- AuInSn2 (P-3m1, no. 164): r²SCAN+rVV10 (remark: doubtful: it includes the strain energy of another functional's geometry) formation energy -0.05 eV/atom
- Na2TaNbO6 (R3, no. 146), +1% biaxial strain in the (0001) plane: PBE theoretical band gap 2.72 eV
- SiSn (P3m1, no. 156): MACE-MPA-0 (machine-learned potential) formation energy 0.15 eV/atom
- In2GaAlO6 (R3, no. 146), +1.5% uniaxial strain along [11-20]: HSE06@PBE theoretical band gap 3.69 eV
- tantalum monophosphide (P-6m2, no. 187), +2.4% biaxial strain in the (0001) plane: LDA density of states within about 0.2 eV of the Fermi level 0.184 states/eV per atom, mean Fermi velocity 3.927 10⁵ m/s, energy relative to the unstrained cell 17.29 meV/atom, mean in-plane stress, positive in tension 7.377 GPa
- Mg3Zn2O5 (R-3m, no. 166), +3.38% shear strain between [1-100] and [11-20]: vdW-DF2 theoretical band gap 2.27 eV
- CdMn3Te4 (P-3m1, no. 164), +2% uniaxial strain along [11-20]: PBE (remark: not the ground state) theoretical band gap 0.00 eV
- MoO2Se (P4/mmm, no. 123), at 5 GPa: PBE (remark: doubtful) density of states within about 0.2 eV of the Fermi level 0.168 states/eV per atom, mean Fermi velocity 4.772 10⁵ m/s
- B2 cobalt monosilicide: PBEsol volume 10.4 Å³/atom
- Cs2NaCl3 (P-3m1, no. 164): PBE volume 37.2 Å³/atom
- T2-MgAl2C2 (P-3m1), +1.2% biaxial strain in the (0001) plane: HSE06@PBE theoretical band gap 2.45 eV
- Ga3InAlN5 (Cm, no. 8): r2SCAN electron effective mass 0.28 m_e
- FeNiO2 (C2/m, no. 12), -1% biaxial strain in the (100) plane: revPBE magnetic moment 0.00 μB/atom
- MoReSe2Te2 (P3m1, no. 156): rev-vdW-DF2 volume 22.5 Å³/atom
- barium metatitanate (Amm2, no. 38), -3% biaxial strain in the (010) plane: PBE lattice constant a 3.863 Å, lattice constant b 5.888 Å, lattice constant c 5.684 Å, density 5.992 g/cm³, mean distance to the nearest neighbour 2.052 Å, shortest distance from Ba to its first shell of neighbours 2.715 Å [experiment: BaTiO3 (Amm2): a = 3.984, b = 5.674, c = 5.692 Å (diffraction, on the paper's own axes); unstrained BaTiO3 (P4mm): density = 6.02 g/cm³ (300 K)]
- MnCoSb6 (C2/m, no. 12): PBEsol formation energy -0.09 eV/atom
- InGaPAs (Pmm2, no. 25): PBE volume 25.0 Å³/atom
- CdSnO2 (P4mm, no. 99): LDA theoretical smallest direct gap 1.061 eV
- Ti2GeSi3 (C2, no. 5): PW91 density of states within about 0.2 eV of the Fermi level 0.366 states/eV per atom
- BaAl2ZrO6 (I-42m, no. 121): HSE06@PBE theoretical smallest direct gap 4.768 eV
- ditantalum pentoxide (Pmm2, no. 25), +1% biaxial strain in the (001) plane: PET-MAD-S 1.6 (machine-learned potential) volume 12.6 Å³/atom [experiment: unstrained Ta2O5 (Pmmm): volume = 12.73 Å³/atom (diffraction)]
- CdCoTe2 (P-4m2, no. 115): MACE-MPA-0 (machine-learned potential) bulk modulus 36 GPa
- Ge7C (Cm, no. 8): PET-OMat-S (machine-learned potential) lowest optical phonon at the zone centre (negative if imaginary) 61.65 cm⁻¹
- nickel(IV) oxide, two-dimensional crystal, +3% biaxial strain in its plane: PBEsol electron affinity 6.82 eV
- Nb3AlC2 (P63/mmc, no. 194): PBEsol density 6.926 g/cm³, mean distance to the nearest neighbour 2.287 Å, lattice constant a 3.095 Å, lattice constant c 19.05 Å, mean distance from the Nb site to its first shell of neighbours 2.190 Å
- CsLuS2 (R-3m, no. 166): vdW-DF volume 29.2 Å³/atom
- Zr2GeSiO8 (Cmmm, no. 65): PBE theoretical band gap 1.18 eV
- cubic potassium zinc trifluoride: PBE+D3 (remark: doubtful) hole mass (harmonic mean over directions) 1.123 m_e
- Ga4BiAs2Sb (Pmm2): r2SCAN (remark: doubtful) density of states within about 0.2 eV of the Fermi level 0.010 states/eV per atom
- Mg8S5Se3 (P3m1, no. 156): PBEsol formation energy -1.34 eV/atom
- Ga5P2AsSb2 (Cm), -3% uniaxial strain along [001]: SevenNet-0 (machine-learned potential) energy relative to the unstrained cell 4.738 meV/atom, uniaxial stress, positive in tension -2.045 GPa
- Ti3Ir3GeSi2 (P-62m, no. 189): PET-OMat-S (machine-learned potential) volume 15.0 Å³/atom